At the DSH level, C13H11Br2N2Sb (Cm, no. 8) (+1.6% biaxial strain in the (001) plane) shows a computed minimum direct band gap of 4.503 eV.
At the DFT-PBEsol level, NTiV2 (P4/nmm, no. 129) shows a mean atomic volume of 11.4 A^3/atom.
According to DFT-HSE06, Mg2Pb4Se5Te (P-3m1, no. 164) has an effective mass of electrons of 0.25 m_e.
At the DFT-r2SCAN level, Cr (chromium) (Im-3m, no. 229) shows a mean atomic volume of 11.2 A^3/atom. As measured, it has a volume of 11.99 Å³/atom (diffraction).
According to DFT (LDA), BiF5N2 (Immm, no. 71) (-1.5% biaxial strain in the (100) plane) has a computed energy gap of 2.35 eV.
At the TASK level, Pb3CdSe4 (Amm2) (at 4 GPa) shows a median optical transition energy E_med of 3.885 eV.
According to AM05, CrF6GaIn (C2, no. 5) has a magnetization M of 0.44 μB/atom.
According to DFT-HSE06, Hg2MgSe4Zn (Aem2, no. 39) has a mean atomic volume of 27.0 A^3/atom.
At the DFT (LDA) level, AlLaO (P4/nmm, no. 129) (+2% biaxial strain in the (001) plane) shows a density of states within about 0.2 eV of the Fermi energy of 0.559 states/eV per atom.
According to DFT-HSE06, V2MoO8 (Cmm2) has a computed minimum direct band gap of 2.558 eV.
According to BEEF-vdW, AlMo5Ti (Fmm2, no. 42) has a mean atomic volume of 15.8 A^3/atom.
According to WC, TiMo5Ge2 (P-4m2) (at 12 GPa) has a computed energy gap of 0.00 eV.